| Crystal | Space group | Theory | Electronic band gap at the r2SCAN+SOC level [eV] | observed |
|---|---|---|---|---|
| Li3AgSe2 | Ibam | r2SCAN + spin-orbit coupling | 2.69 | - |
| zero-dimensional perovskite Cs4PbBr6 | R-3c, no. 167 | r2SCAN + spin-orbit coupling | 3.48 | optical gap 3.6 eV (powder, 295 K, diffuse reflectance) |
| Ga3VO7 | R3m, no. 160 | r2SCAN + spin-orbit coupling | 3.71 | - |
| K2LaAcTe4 | P2/m, no. 10 | r2SCAN + spin-orbit coupling | 1.78 | - |
| C2H3N | Cmc2_1, no. 36 | r2SCAN + spin-orbit coupling | 6.78 | - |
| Ba4Pd2PtO10 | P2_1/c, no. 14 | r2SCAN + spin-orbit coupling | 1.09 | - |
| Rb3LiCe2S6 | C2/m | r2SCAN + spin-orbit coupling | 1.44 | - |
| Ca3Ge2As4 | P2_1/c, no. 14 | r2SCAN + spin-orbit coupling | 0.90 | - |
| LiBaLuS3 | Cmcm, no. 63 | r2SCAN + spin-orbit coupling | 2.13 | - |
| Sr2SBr2 | P-3m1 | r2SCAN + spin-orbit coupling | 3.89 | - |
| Rb2Mg2BiSb | P4mm, no. 99 | r2SCAN + spin-orbit coupling | 0.92 | - |
| Nb3Sb3O13 | Cm, no. 8 | r2SCAN + spin-orbit coupling | 3.13 | - |
| TeCl | C2/m | r2SCAN + spin-orbit coupling | 1.00 | - |
| Ca2RuH6 | Fm-3m | r2SCAN + spin-orbit coupling | 2.78 | - |
| Tl2Ca4O6(CO3) | Imm2, no. 44 | r2SCAN + spin-orbit coupling | 1.76 | - |
| AlOF | Pmmn, no. 59 | r2SCAN + spin-orbit coupling | 6.68 | - |